Q: What does AM05 give for CdGaLiZn₂ [#119]?
A: The average volume per atom is 19.2 Å³/atom.

Task: estimate the r2SCAN result for Cs2WO4 [I-42m].
Answer: average volume per atom 33.0 Å³/atom

Task: estimate the PET-OMat-S (machine-learned potential) result for NiRu₃ [#187].
Answer: average volume per atom 13.2 Å³/atom

Task: estimate the CAM-B3LYP result for Mg2STe [P3m1].
Answer: average volume per atom 27.7 Å³/atom

Experimentally, unstrained Si (Fd-3m) has a volume of 20.02 Å³/atom (diffraction).
Task: estimate the PBEsol result for hexagonal diamond silicon [#194] (+1.5% (0001) biaxial strain).
Answer: average volume per atom 20.6 Å³/atom

Q: What does HSE06 give for Cu₂Li₂S₄Ti [#121]?
A: The average volume per atom is 19.0 Å³/atom.

Task: estimate the HSE06 result for RbKCdS2 [I-4m2].
Answer: average volume per atom 31.5 Å³/atom

Q: What does r2SCAN give for HfO₄Sn [#65] (pressure: 2.5 GPa)?
A: The average volume per atom is 12.2 Å³/atom.

In experiments on unstrained Ca2SiO4 (P21/c), the volume is 12.24 Å³/atom (diffraction).
Task: estimate the r2SCAN result for K2NiF4-type dicalcium silicate (+1% (100) biaxial strain).
Answer: average volume per atom 10.7 Å³/atom

Q: What does HSE06 give for In₃S₃Sb [#8]?
A: The average volume per atom is 31.5 Å³/atom.

Task: estimate the HISS result for MgCdZn3O5 [Imm2].
Answer: average volume per atom 12.5 Å³/atom

Task: estimate the r2SCAN result for AcCsSe₂ [#194].
Answer: average volume per atom 38.9 Å³/atom

Q: What does r2SCAN give for AlNiSc₂ [#123]?
A: The average volume per atom is 17.5 Å³/atom.

Q: What does vdW-DF3-opt2 give for As₃Ga₂In₄P₃ [#156]?
A: The average volume per atom is 25.6 Å³/atom.

Q: What does PBEsol give for MoPt2-type Pt₂W (uniaxial strain ε = -1.5% along [100])?
A: The average volume per atom is 14.9 Å³/atom.

Q: What does PBEsol give for CuAu-I AlAs₂Ga (-2.25% (100) biaxial strain)?
A: The average volume per atom is 22.3 Å³/atom.

Q: What does TM give for Cl₅Cs₂OTa [#107]?
A: The average volume per atom is 28.6 Å³/atom.

Task: estimate the SOGGA11 result for GeNbSi₃W [#8].
Answer: average volume per atom 14.9 Å³/atom

Q: What does HSE06 give for VPd2Pt [P4/mmm]?
A: The average volume per atom is 14.7 Å³/atom.

Q: What does GFN1-xTB (tight binding) give for Al₄As₃Sb [#25]?
A: The average volume per atom is 22.5 Å³/atom.

Experimentally, Au (Fm-3m) has a volume of 16.96 Å³/atom (diffraction).
Q: What does AM05 give for Au (gold) [#166]?
A: The average volume per atom is 17.0 Å³/atom.

Q: What does SCAN+rVV10 give for AlN₂Sc [#166] (uniaxial strain ε = -1.6% along [112̄0])?
A: The average volume per atom is 9.7 Å³/atom.

Task: estimate the r²SCANh result for Cu2MnTiS2Se2 [Fmm2] (remark: not the ground state).
Answer: average volume per atom 20.9 Å³/atom

Task: estimate the r²SCAN+D3(BJ) result for Ca₃MgO₄ [#65] (uniaxial strain ε = -0.8% along [001]).
Answer: average volume per atom 12.5 Å³/atom

Q: What does HSE12s give for AgPdSc [#63]?
A: The average volume per atom is 17.8 Å³/atom.

Experimentally, ZnS (4-layer polytype, P63mc) has a volume of 19.81 Å³/atom (diffraction).
Task: estimate the SevenNet-0 (machine-learned potential) result for ZnS [P63mc].
Answer: average volume per atom 20.2 Å³/atom

Task: estimate the BLYP result for Al3NPAs [Imm2] (at 5 GPa).
Answer: average volume per atom 17.5 Å³/atom

Experimentally, SnS (Pnma) has a volume of 24.54 Å³/atom (diffraction).
Task: estimate the r²SCAN-L result for α-tin monosulfide [#62].
Answer: average volume per atom 25.6 Å³/atom

Task: estimate the HSE06 result for HfCr5Ga2 [P-4m2].
Answer: average volume per atom 13.2 Å³/atom

When LiO (P63/mmc) at ambient pressure is measured, the volume is 8.37 Å³/atom (diffraction).
Q: What does r2SCAN give for LiO (lithium peroxide) [#12] (pressure: 6 GPa)?
A: The average volume per atom is 8.2 Å³/atom.

Task: estimate the r2SCAN result for CsF₃V [#221].
Answer: average volume per atom 15.5 Å³/atom

Task: estimate the MS0 result for MoN₂Ta [#36].
Answer: average volume per atom 10.4 Å³/atom